DFT results

At the r2SCAN+SOC level, Ti3VAl2N2 in P3m1 shows a density of states N(E) averaged over approximately E$_F$ ± 0.2 eV of 0.525 states/eV per atom.
According to PBEsol, ordered In$_{0.5}$Ga$_{0.5}$As in Pmm2 (remark: doubtful) has a mean carrier speed at the Fermi energy of 10.54 10⁵ m/s.
According to MACE-MPA-0 (machine-learned potential), GeHf$_2$O$_8$Si in Cmm2 has a mean atomic volume of 11 Å³/atom.
At the PBEsol+D3(BJ) level, Cd$_2$HgSe$_4$Zn in Pmm2 shows a mean atomic volume of 26 Å³/atom.
According to r²SCAN, Ag$_2$HgS$_2$Se$_2$Si in Fmm2 has a conduction-band effective mass of 0.13 mₑ.
According to rVV10, CoNiS$_2$ in P-4m2 has a unit-cell parameter a of 3.689 angstrom, a unit cell dimension c of 4.895 angstrom, a ρ$_{calc}$ of 4.531 g/cc and an average distance from each atom to its closest neighbor of 2.232 angstrom.
At the WC level, InAlO3 in R3m (+1.5% uniaxial strain along [11-20], other dimensions held) shows a theoretical minimum direct band gap of 2.294 eV.
According to r²SCAN, InGaAlSb3 in C2221 has a ρ$_{calc}$ of 5.147 g/cc, an average distance from each atom to its closest neighbor of 2.691 angstrom, a unit-cell parameter a of 6.300 angstrom, a lattice constant b of 18.79 angstrom, a unit cell dimension c of 6.287 angstrom and an average distance from the Sb site to its 4 nearest neighbors of 2.723 angstrom.
At the r²SCAN level, 2H-copper aluminum oxide in P6$_3$/mmc (-1.2% biaxial strain in the (11-20) plane) shows a static dielectric constant κ of 9. Experimentally, unstrained CuAlO2 (R-3m) has a static permittivity of 9.3 (single crystal, in the basal plane, infrared reflectance and fringe fit).
At the PBEsol level, Ta3MoAs4 in C2 (remark: without LO-TO splitting) shows a highest Γ-point phonon frequency of 283 1/cm.
According to r²SCAN, MgInCl3 in Pm-3m has a mean atomic volume of 25 Å³/atom.
According to HSE06, GeSiSn in P3m1 (+1% biaxial strain in the (0001) plane) has a mean atomic volume of 26 Å³/atom.